Simulation summary

Calculations on gold indium oxide (AuInO₂) (P4mm) (using the AuGaO₂ cell parameters) with PBE yield an average DOS within approximately ±0.2 eV of the Fermi level of 0.659 states/eV per atom and an average Fermi velocity of 2.155 10⁵ m/s.
Calculations on a 2D sheet of HfS₂Se₂Sn with r2SCAN yield a conduction band minimum below the vacuum level of 6.19 eV.
With rigid-ion Morse (force field), we obtain for strontium zirconium oxide (SrZrO₃) (P6₃/mmc) a volume of 15.2 Å^3/atom. In experiments on SrZrO3 (Pnma), the volume is 13.79 Å³/atom (diffraction).
With PBEsol, we obtain for NbO₁₀Sb₂Ta (Pm) ((001) plane strained biaxially by +2.4%) a cell parameter a of 6.914 Å, a cell parameter along the b axis of 3.915 Å, a c of 7.691 Å, a theoretical density of 5.698 g/cm³, a mean nearest-neighbour (NN) spacing of 1.949 Å and a smallest first-neighbour distance of niobium of 1.871 Å.
Calculations on tantalum tungsten silicide (TaW₃Si₈) (I4/mmm) (uniaxial strain ∥ [001]: +1%) with PBE yield a mean transverse strain ε_trans of -0.187 %.
Calculations on magnesium cadmium mercury arsenide (Mg₄CdHgAs₄) (Pm) with PBEsol (remark: doubtful: the gap is so narrow that the bands may be crossed or inverted) yield a theoretical minimum direct band gap of 0.171 eV.
Calculations on AsBrCrCu (R3m) with PET-OMat-S (machine-learned potential) yield a formation energy of -0.02 eV per atom.
Calculations on tungsten ruthenium oxide (WRuO₄) (Cmmm) ((001) plane strained biaxially by +1.2%) with r2SCAN yield an average DOS within approximately ±0.2 eV of the Fermi level of 0.401 states/eV per atom.